CuF (F-43m) / PET-OMat-S (machine-learned potential) / C11 63.83 GPa / C12 68.25 GPa / C44 -66.10 GPa
BiScSeTe2, nanosheet, uniaxial ε = +2.4% along the shortest lattice translation / AM05 / CBM depth below vacuum 4.70 eV
W3Ag (Pm-3m) / r²SCAN / average DOS within approximately ±0.2 eV of the Fermi level 0.507 states/eV per atom / avg. Fermi velocity vF 6.735 10⁵ m/s
C2HfSi (R3m) / PET-OMat-S (machine-learned potential) / formation energy -0.03 eV/atom
BaO6SrZr2 (I-42m) / SevenNet-0 (machine-learned potential) / formation energy -3.26 eV/atom
MoNi (P4/mmm) / r²SCAN+rVV10 / average DOS within approximately ±0.2 eV of the Fermi level 1.052 states/eV per atom / avg. Fermi velocity vF 3.972 10⁵ m/s
MoNbV4 (F-43m) / GGA-PBE (remark: doubtful) / average DOS within approximately ±0.2 eV of the Fermi level 0.573 states/eV per atom
AsGaInP (R3m) / GGA-PBE / formation energy -0.25 eV/atom
GeSe2 (I-42d) / GGA-PBE / unit-cell parameter a 6.042 Å / c-axis length 9.651 Å / mass per unit volume 4.347 g/cm^3 / mean NN distance 2.402 Å / minimum distance from Se to its nearest neighbors 2.402 Å / maximum distance from Se to its first-shell neighbors 2.402 Å [measured: a = 5.731, c = 9.691 Å (powder X-ray diffraction); GeSe2 (amorphous): density 4.22 g/cm³]
Pt2Si3 (P63/mmc), +2% strain applied along the [1-100] axis / GGA-PBE / volume per atom 16.3 Å3/atom
O2PbTeTi (I4mm), P = 10 GPa / PET-OMAD-S (machine-learned potential) / volume per atom 15.6 Å3/atom
Zr3Sn3N8 (R3) / MACE-MPA-0 (machine-learned potential) / C44 23.07 GPa / Poisson's ratio (Voigt–Reuss–Hill average) 0.385 / longitudinal sound speed in the polycrystalline material 4.805 km/s / transverse acoustic velocity vT in polycrystalline form 2.082 km/s / Debye characteristic temperature from elastic data 278.0 K
Al2GaN4Y (P3m1) / LDA / formation energy -1.32 eV/atom
Bi2Na3 (C2/c) / LDA / volume per atom 28.4 Å3/atom
CaHgMg2S4 (R3m) / r²SCAN (remark: doubtful: it includes the strain energy of another functional's geometry) / formation energy -1.43 eV/atom
Ca2CrO4 (I4/mmm) / MACE-MPA-0 (machine-learned potential) / volume per atom 12.2 Å3/atom
B2O7PbSc2 (R32), +1% strain applied along the [0001] axis / GGA-PBE / strain-induced change in total energy 0.317 meV atom⁻¹ / uniaxial stress (tension positive) 0.644 GPa
Sb2Te3, nanosheet / HSE03 (remark: doubtful: the k-points may have missed a band edge, or a crossing of bands) / calculated smallest direct gap 1.135 eV
AgAlCu2 (P2/m) / GGA-PBEsol / average DOS within approximately ±0.2 eV of the Fermi level 0.295 states/eV per atom / avg. Fermi velocity vF 9.190 10⁵ m/s
ordered Rb0.5Li0.5F (C2/c), +2% strain applied along the [100] axis / GGA-PBEsol / calculated smallest direct gap 6.334 eV
alpha-Ti (P63/mmc) / GGA-PBEsol / average DOS within approximately ±0.2 eV of the Fermi level 1.061 states/eV per atom
rutile NbO2 / PW91 / volume per atom 12.0 Å3/atom [measured: NbO2 (I41/a): volume 11.69 Å³/atom (diffraction)]
GeHfO8Sn2 (Cmm2), +1.5% strain applied along the [100] axis / r²SCAN / calculated smallest direct gap 2.650 eV
BrClTi (Fddd) / LDA / calculated VBM–CBM gap 0.40 eV
BN (Fmm2), under biaxial strain of +1.5% in the (010) plane / HSE03 / calculated smallest direct gap 5.526 eV [measured: BN (hexagonal layered, P63/mmc): smallest direct gap 6.36 eV (film, 300 K, photocurrent excitation spectroscopy)]
MgO3Zn2 (C2/m), under biaxial strain of +0.75% in the (001) plane / GGA-PBEsol / strain-induced change in total energy 1.028 meV atom⁻¹ / average in-plane stress (tensile positive) 2.516 GPa
PtCu3 (Pm-3m) / LDA (remark: doubtful) / avg. Fermi velocity vF 6.301 10⁵ m/s
Pt5S4 (P21/c) / optB88-vdW (remark: doubtful: it includes the strain energy of another functional's geometry) / formation energy -0.42 eV/atom
WMoS4, sheet / MS2 / calculated VBM–CBM gap 1.72 eV
Mo3S8Sn (Imm2), under biaxial strain of +2.25% in the (010) plane / PBE+D3(BJ) / maximum distance from S to its first-shell neighbors 2.613 Å / strain component in the direction normal to (010) -1.083 %
MgZnO2 (P3m1) / GGA-PBE / mass per unit volume 4.112 g/cm^3 / mean NN distance 1.996 Å / unit-cell parameter a 3.280 Å / c-axis length 10.55 Å / mean distance between the oxygen site and the 4 closest atoms 1.999 Å
GeTe2Zn (P4/mmm) / PET-OMat-S (machine-learned potential) / polycrystalline shear modulus in the Voigt-Reuss-Hill approximation 26.54 GPa / aggregate Young's modulus Y (VRH) 66.66 GPa / C11 75.51 GPa / C12 33.38 GPa / C13 25.06 GPa / C33 92.10 GPa